Calculated properties

[PET-OMAD-S (machine-learned potential)] gallium phosphide (GaP) (I4mm): average volume per atom = 17.7 A^3/atom; vs expt.: GaP (F-43m): volume 20.24 Å³/atom (diffraction)
[DFT (r2SCAN)] YZrF₆ (Fm3̄m), +1% [110] uniaxial strain: average volume per atom = 19.7 A^3/atom
[r2SCAN+rVV10] V₅Pd (Cmmm), -2.25% [001] uniaxial strain: average volume per atom = 13.2 A^3/atom
[rev-vdW-DF2] KCuH₂ (I4̄2d): average volume per atom = 13.5 A^3/atom
[DFT (LDA)] GaAl₃N₂Sb₂ (Cmm2): average volume per atom = 18.1 A^3/atom
[SCAN+rVV10] Ca₄Pd (Pm3̄m): average volume per atom = 36.4 A^3/atom
[r2SCAN+SOC] L12 TaRh₃ (Pm3̄m), -3.6% [110] uniaxial strain: average volume per atom = 14.1 A^3/atom; vs expt.: unstrained TaRh3 (Pm-3m): volume 14.38 Å³/atom (diffraction)
[DFT (r2SCAN)] In₂SiO₅ (Cmcm): average volume per atom = 12.1 A^3/atom
[HSE12s] MgSc₂SnN₄ (I4̄2m): average volume per atom = 14.1 A^3/atom
[r2SCAN-L] Zr₂TiAu (P4/mmm), -1.6% (100) biaxial strain: average volume per atom = 19.8 A^3/atom
[DFT-PBEsol] Zr₃TiN₄O₂ (Cm): average volume per atom = 12.9 A^3/atom
[DFT (r2SCAN)] silver telluride (Ag₂Te) (P2₁2₁2₁): average volume per atom = 23.3 A^3/atom; vs expt.: Ag2Te (P21/c): volume 22.61 Å³/atom (diffraction)
[DFT (r2SCAN)] MgZnO₂ (C2/m), -3% [010] uniaxial strain: average volume per atom = 9.4 A^3/atom
[SevenNet-0 (machine-learned potential)] Hf2Se (P63/mmc): average volume per atom = 21.1 A^3/atom
[DFT-PBEsol] Ti₃V₃Al₂C₄ (P3̄m1): average volume per atom = 11.6 A^3/atom
[DFT (r2SCAN)] BeAg₂GeTe₃Se (P1), +3% (001) biaxial strain: average volume per atom = 27.6 A^3/atom
[DFT-PBEsol] HfGeO4 (Pmn21): average volume per atom = 10.9 A^3/atom; vs expt.: HfGeO4 (I41/a): volume 10.34 Å³/atom (diffraction)
[DFT-PBEsol] IrNiCu₂ (P4mm): average volume per atom = 11.9 A^3/atom
[r2SCAN+rVV10] NiNbP2 (P63/mmc): average volume per atom = 13.9 A^3/atom; vs expt.: NiNbP2 (Pnma): volume 13.78 Å³/atom (diffraction)
[N12] silver zinc tin sulfide (Ag₂ZnSnS₄) (Pc), +1.5% (001) biaxial strain: average volume per atom = 22.9 A^3/atom
[hybrid DFT (HSE06)] Ga3Al2AsSb4 (Imm2), -0.75% uniaxial strain along [010]: average volume per atom = 27.7 A^3/atom
[TM] Hf₄AlC₂Te (P6̄m2): average volume per atom = 16.7 A^3/atom
[hybrid DFT (HSE06)] Cu3Au-type PtCu₃, +1.2% (001) biaxial strain: average volume per atom = 12.9 A^3/atom
[PET-OMat-S (machine-learned potential)] AuPbSb (F4̄3m): average volume per atom = 28.0 A^3/atom